formula	space group	case	experiment	functional	remark	result
LiCu3Al4O8	C2	-	-	DFT-PBEsol	-	lattice parameter a 7.447 Å; b 7.562 Å; c 6.394 Å
Ni3TeO6	R3	-	a = 5.109, c = 13.767 Å (292 K, X-ray diffraction)	DFT-PBEsol	-	lattice parameter a 5.068 Å; c 13.75 Å
InGa3As4	P-43m	silicon dopant on an arsenic site, 12.5% Si	-	DFT-r2SCAN	-	lattice parameter a 5.770 Å; avg. dopant–NN distance (4 neighbors) 2.436 Å; change in average atomic volume -0.456 %
ZrWC2	P-6m2	-	-	DFT-PBEsol	-	lattice parameter a 3.034 Å; c 5.776 Å; ρ_calc 10.79 g/cm³; mean NN distance 2.231 Å; minimum atomic pair distance r_min 2.189 Å
InGa2N3	P3m1	aluminum dopant on an indium site (site 2 of 2), 1 in 6	-	DFT-PBE	-	lattice parameter a 3.311 Å; c 16.22 Å; avg. dopant–NN distance (4 neighbors) 1.898 Å; change in average atomic volume -2.487 %
α-MoO3	Pnma	-	a = 13.86, b = 3.697, c = 3.962 Å (diffraction, on the paper's own axes), density 4.69 g/cm³ (orthorhombic)	rev-vdW-DF2	-	lattice parameter a 14.14 Å; b 3.703 Å; c 3.902 Å; ρ_calc 4.680 g/cm³; mean NN distance 1.770 Å; average layer-to-layer distance 7.068 Å
In2AlPSb2	P3m1	-	-	DFT-PBEsol	-	lattice parameter a 4.355 Å; c 10.80 Å
CrMoCN	P3m1	-	-	DFT-PBE	doubtful	lattice parameter a 2.812 Å; c 5.439 Å; ρ_calc 7.758 g/cm³; mean NN distance 2.086 Å; minimum atomic pair distance r_min 2.049 Å
ScZn3	P63/mmc	hafnium dopant on a scandium site, 16.7% Hf	-	DFT-PBEsol	-	lattice parameter a 5.798 Å; c 4.305 Å; avg. dopant–NN distance (12 neighbors) 2.841 Å; change in average atomic volume -0.505 %
V2Si3C5	P3m1	-	-	DFT-PBE	-	lattice parameter a 3.117 Å; c 12.98 Å
Al2NP	P3m1	cadmium dopant on an aluminum site (4-fold site), 25% Cd	-	DFT-PBE	-	lattice parameter a 3.379 Å; c 6.354 Å; mean separation between the doped site and its nearest neighbour (NN) 2.247 Å; change in average atomic volume 2.873 %
PdPtS2	P2/m	-	-	DFT-PBE	-	lattice parameter a 7.069 Å; b 3.536 Å; c 7.082 Å; ρ_calc 7.917 g/cm³; mean NN distance 2.333 Å; conventional unit cell angle β 119.9 °
NbCrAlC	P63mc	germanium dopant on a carbon site, 1 in 8	-	DFT (LDA)	-	lattice parameter a 3.023 Å; c 12.96 Å; avg. dopant–NN distance (6 neighbors) 2.389 Å; change in average atomic volume 3.871 %
RuO2	I41/amd	antimony dopant on a ruthenium site, 25% Sb	-	DFT-PBEsol	-	lattice parameter a 3.882 Å; c 9.785 Å; avg. dopant–NN distance (6 neighbors) 2.051 Å; change in average atomic volume 3.803 %
ZnO	F-43m	Cu substituting for Zn, 1 in 16	-	DFT-PBEsol	-	lattice parameter a 4.547 Å; avg. dopant–NN distance (4 neighbors) 1.980 Å; change in average atomic volume -0.222 %
IrPd2	P-3m1	-	-	DFT-PBE	-	lattice parameter a 2.766 Å; c 6.763 Å
In4Se3S	P3m1	-	-	PBE+D3(BJ)	-	lattice parameter a 4.000 Å; c 16.45 Å
SiSSe	P3m1	-	SiSSe (phase not stated): density 2.67 g/cm³ (orthorhombic, shock-synthesised, X-ray density)	PBE+D3(BJ)	-	lattice parameter a 3.374 Å; c 5.860 Å; ρ_calc 3.998 g/cm³; mean NN distance 2.374 Å; average layer-to-layer distance 5.860 Å
orthorhombic tridymite (SiO2)	C2221	-	a = 5.034, b = 8.755, c = 8.212 Å (diffraction, on the paper's own axes), density 2.26 g/cm³ (α-tridymite, natural mineral)	DFT-PBEsol	-	lattice parameter a 4.975 Å; b 8.842 Å; c 8.331 Å; ρ_calc 2.178 g/cm³; mean NN distance 1.624 Å; minimum atomic pair distance r_min 1.619 Å
VCrPt4	C2/m	-	-	DFT-PBE	not the ground state	lattice parameter a 9.213 Å; b 2.747 Å; c 7.607 Å; ρ_calc 16.73 g/cm³; mean NN distance 2.694 Å; conventional unit cell angle β 114.4 °
TiCo7Al6	P4/mmm	germanium dopant on an aluminum site (next to 8 Co), 8.33% Ge	-	DFT-PBE	-	lattice parameter a 2.895 Å; c 19.85 Å; avg. dopant–NN distance (8 neighbors) 2.470 Å; change in average atomic volume 0.332 %
Ga2Al2P3As	Cm	-	-	DFT-PBE	-	lattice parameter a 13.05 Å; b 3.933 Å; c 6.815 Å
TaNbS2Se2	C2/m	-	-	PBE+D3(BJ)	-	lattice parameter a 12.49 Å; b 3.377 Å; c 5.841 Å; ρ_calc 6.738 g/cm³; mean NN distance 2.508 Å; conventional unit cell angle β 97.03 °
Hf2P3I3	Pm	sheet, 1 layer	-	PBE+D3(BJ)	doubtful: differences from other cells or methods may come from unequal k-meshes, smearings or other settings	lattice parameter a 3.819 Å; b 5.809 Å
In4GaSb5	R3m	-	-	DFT-PBEsol	-	lattice parameter a 4.555 Å; c 55.80 Å; ρ_calc 5.653 g/cm³; mean NN distance 2.769 Å; minimum atomic pair distance r_min 2.655 Å
1T-TiSe2	-	-	a = 3.54, c = 6.007 Å (hexagonal)	PBE+D3(BJ)	-	lattice parameter a 3.483 Å; c 5.838 Å
Sb2SeTe2	-	phosphorus dopant on a selenium site (6-fold site) in a sheet, 1 in 4	-	DFT (LDA)	-	lattice parameter a 4.099 Å; b 7.107 Å; thickness excluding van der Waals radii 7.195 Å; avg. dopant–NN distance (6 neighbors) 2.882 Å; relative variation of the area per atom -1.294 %
Mg3Zn2O5	R-3m	F substituting for O (next to 6 Mg), 6.67% F	-	DFT-PBEsol	-	lattice parameter a 3.031 Å; c 37.01 Å; avg. dopant–NN distance (6 neighbors) 2.254 Å; change in average atomic volume 3.364 %
Zn2BiNbN4	Pm	tin dopant on a bismuth site, under -0.75% of biaxial strain in the (010) plane (on the ordered crystal's own axes), 1 in 4	-	DFT-PBEsol	-	lattice parameter a 5.290 Å; b 3.164 Å; c 6.142 Å; avg. dopant–NN distance (5 neighbors) 2.198 Å; change in average atomic volume -1.000 %
TaP	P-6m2	zirconium dopant on a tantalum site, under -1.2% of biaxial strain in the (0001) plane, 1 in 18	-	DFT-PBE	-	lattice parameter a 3.281 Å; c 3.382 Å; avg. dopant–NN distance (6 neighbors) 2.579 Å; change in average atomic volume 0.463 %
CuAlTe2	R-3m	-	CuAlTe2 (chalcopyrite, I-42d): density 5.5 g/cm³	DFT-PBE	-	lattice parameter a 4.012 Å; c 19.54 Å; ρ_calc 6.323 g/cm³; mean NN distance 2.823 Å; minimum atomic pair distance r_min 2.815 Å
H2P2ZrO6	P-3m1	-	a = 5.418, c = 5.579 Å (diffraction)	PBE+D3(BJ)	-	lattice parameter a 5.486 Å; c 5.353 Å; ρ_calc 2.989 g/cm³; mean NN distance 1.534 Å; average layer-to-layer distance 5.354 Å